First-principles data

compound  symmetry  case  theory  V/N [Å3/atom]  measured
rock-salt HgTe  Fm-3m  started as rocksalt  DFT-PBE  29.0  HgTe (F-43m): volume 33.50 Å³/atom (diffraction)
LuBiAl2O6  P4/mmm  external pressure of 2.5 GPa  MACE-MPA-0+D3(BJ) (machine-learned potential)  10.1  -